Simulation summary

Task: estimate the a switching path result for Ca$_{3}$SnGe$_{2}$Te$_{6}$ (Pm).
Answer: ideal switching field 2.0 MV/cm

Q: What does r²SCAN give for MgBe$_{2}$V$_{2}$O$_{8}$ (P$\bar{3}$)?
A: The formation energy from the elements is -2.8 eV per atom.

Q: What does r²SCAN give for Ba$_{2}$ZrS$_{4}$ (I4/mmm)?
A: The V/N is 28 Å³ per atom.

Q: What does GGA-PBEsol give for ThSe (Fm$\bar{3}$m)?
A: The minimum eigenvalue of the electron-phonon resistivity tensor ρ$_{e}$-ph at 300 K is 12.51 uOhm cm, the ratio of the largest to the smallest principal resistivity is 1.00, the resistivity due to phonon scattering at 77 K, calculated with Ziman's formula is 2.73 uOhm cm, the phonon-limited (1/ρ)(dρ/dT) at T = 300 K is 0.34 % per K, the Drude relaxation time at 300 K is 12.6 fs and the PBEsol plasma energy is 5.56 eV.

Q: What does r²SCAN give for Ca$_{2}$Pb$_{7}$F$_{18}$ (P4$_{2}$/mnm)?
A: The V/N is 16 Å³ per atom.

Q: What does r²SCAN give for Li7Pt4SnSb3 (R3m)?
A: The formation energy from the elements is -0.7 eV per atom.

Q: What does r2SCAN+rVV10 give for Bi$_{5}$O$_{4}$S$_{2}$Cl$_{3}$ (I4mm)?
A: The V/N is 20 Å³ per atom.

Q: What does r²SCAN give for BaLaPd$_{2}$P$_{2}$ (P2$_{1}$)?
A: The transport spin polarisation P$_{t}$ (negative for minority spin) is 0.0 %, the smallest principal plasma frequency is 1.87 eV, the intraband plasma frequency maximised over crystal directions is 2.38 eV, the resistivity × mean free path (ρλ) is 30.8 10⁻¹⁶ Ω m², the ρλ figure of merit along the optimum axis is 25.3 10⁻¹⁶ Ω m² and the resistivity times electron mean free path along the axis where the product is largest is 40.5 10⁻¹⁶ Ω m².

Q: What does r2SCAN+rVV10 give for η-Cu2In (P63/mmc)?
A: The formation energy from the elements is 0.1 eV per atom.
Experimentally, it has a formation enthalpy of -24 kJ/mol (η).

Task: estimate the PBEsol with the coupling to phonons result for LiGa$_{3}$ (Pm$\bar{3}$m).
Answer: electronic specific heat coefficient γ 4.91 mJ/(mol K²)

Q: What does r²SCAN give for LiNbO3-type ZnTiO$_{3}$ (R3c)?
A: The theoretical minimum direct band gap is 3.33 eV.
As measured, ZnTiO3 (R-3) has a band gap of 3.06 eV.

Q: What does GGA-PBEsol give for La$_{3}$Al$_{2}$Si$_{2}$ (Immm)?
A: The V/N is 25 Å³ per atom.

Task: estimate the r2SCAN+D4 result for LuBiO3 (R3c).
Answer: formation energy from the elements -2.6 eV per atom

Q: What does r2SCAN+rVV10 give for UB2O6 (C2)?
A: The total (electronic + ionic) dielectric constant is 7.

Task: estimate the PBEsol, Reuss's bound at 300 K result for NaBiTe$_{2}$ (R$\bar{3}$m).
Answer: Reuss-averaged bulk modulus at 300 K (PBEsol) 26.5 GPa

Q: What does r2SCAN+rVV10, for the best-conducting or the mean polarisation give for GeSb (P-3m1)?
A: The lowest plasmon energy (best-conducting or mean polarization) is 5.32 eV.

Q: What does vdW-DF-cx give for RaHgS$_{2}$ (Cmc2$_{1}$)?
A: The magnetization M is 0.0 μB per atom.

Task: estimate the r2SCAN+rVV10 result for SbAsI$_{4}$Br$_{2}$ (P1).
Answer: magnetization M 0.0 μB per atom

Task: estimate the r2SCAN+rVV10 result for TiO$_{2}$ (P$\bar{3}$1m).
Answer: density ρ 4.37 g/cm³ and cohesive energy per atom 6.84 eV per atom
When TiO2 (phase not stated) is measured, the cohesive energy is 6.45 eV per atom (heats of formation). When TiO2 (rutile, P42/mnm) is measured, the density is 4260 kg/m³ (298 K).

Task: estimate the r2SCAN+rVV10, from the Fermi surface result for Rb$_{2}$BaAu$_{3}$Sb$_{3}$ (P6$_{3}$/mcm).
Answer: mean plasma energy ħω_p 3.52 eV

Q: What does rev-vdW-DF2 give for alpha-HfNI?
A: The V/N is 24 Å³ per atom.

Q: What does PBEsol with the coupling to phonons give for Zr$_{6}$RuBi$_{2}$ (P$\bar{6}$2m)?
A: The electronic specific heat coefficient γ is 39.99 mJ/(mol K²).

Q: What does r²SCAN give for Ca2Pd2Ag (Immm)?
A: The intrinsic resistivity at 300 K is 7 uOhm cm.

Task: estimate the r²SCAN result for Zr$_{4}$RhP (P4/mcc).
Answer: formation energy from the elements -0.8 eV per atom

Q: What does GW (G0W0 from r2SCAN) give for PbHfO$_{3}$ (R3c) (start: r²SCAN)?
A: The theoretical E$_{gap}$ is 4.4 eV.
As measured, PbHfO3 (perovskite, Pbam) has a band gap of 3.4 eV (optical measurement).

Q: What does r²SCAN give for Zr$_{3}$Co$_{2}$Pd (P4/mmm)?
A: The formation energy from the elements is -0.4 eV per atom.

Task: estimate the PBEsol, harmonic result for cassiterite (SnO$_{2}$).
Answer: lowest zone-centre optic phonon wavenumber calculated with PBEsol (negative when imaginary) 103 1/cm, ω$_{max}$(Γ) (PBEsol, no NAC) 733 1/cm, PBEsol-calculated frequency of the lowest-lying cell-doubling phonon (negative for an unstable mode) 78 1/cm, most negative imaginary-mode wavenumber calculated with the PBEsol functional (0 if none) 0 1/cm, highest phonon frequency calculated with PBEsol 734 1/cm and average phonon wavenumber in GGA-PBEsol 368 1/cm
In the lab, it shows a highest zone-centre phonon of 779.5 cm⁻¹ (rutile, powder, 80 K, Raman spectroscopy).

Q: What does r²SCAN give for ScHgH (P4/nmm)?
A: The phonon-limited resistivity at 300 K along the most conductive direction (r2SCAN) is 52.74 uOhm cm, the r2SCAN electrical resistivity anisotropy ratio (max/min) is 1.22, the r2SCAN electron-phonon resistivity at 77 K in the Ziman approximation is 10.76 uOhm cm, the r2SCAN relative temperature coefficient of the electron-phonon resistivity, d(ln ρ)/dT, at 300 K is 0.366 % per K, the r2SCAN Drude scattering time τ at 300 K is 7.1 fs and the unscreened plasma frequency ω$_{p}$ from the r²SCAN functional is 3.39 eV.

Task: estimate the r²SCAN result for CaAu (Pm$\bar{3}$m).
Answer: hyperbolic bandwidth 0.00 eV, chroma C* 21, L* value 70, a* (+ red, − green) 20, b* component in CIE L*a*b* color space -8 and plasma energy (minimum over polarisation directions) 6.98 eV

Task: estimate the r2SCAN+rVV10 result for Y3C2 (P-3m1).
Answer: solar absorptance of a flat surface 62 %, negative of the ratio of the real to the imaginary part of the permittivity at 633 nm 0.00, reflectivity at 633 nm 38 %, visible light transmittance of a film 10 nm thick 37 %, difference in reflectivity between polarization directions at a wavelength of 633 nm 6 points and mean interband contribution to Im ε between 800 and 2500 nm 8.4

Q: What does r²SCAN give for MgMn2H (I-4m2)?
A: The formation energy from the elements is 0.0 eV per atom.

Q: What does r²SCAN give for ZrRuSb (F$\bar{4}$3m)?
A: The phonon-limited resistivity at 300 K along the most conductive direction (r2SCAN) is 62.81 uOhm cm, the r2SCAN electrical resistivity anisotropy ratio (max/min) is 1, the r2SCAN electron-phonon resistivity at 77 K in the Ziman approximation is 10.64 uOhm cm, the r2SCAN relative temperature coefficient of the electron-phonon resistivity, d(ln ρ)/dT, at 300 K is 0.36 % per K, the r2SCAN Drude scattering time τ at 300 K is 4.6 fs and the unscreened plasma frequency ω$_{p}$ from the r²SCAN functional is 4.10 eV.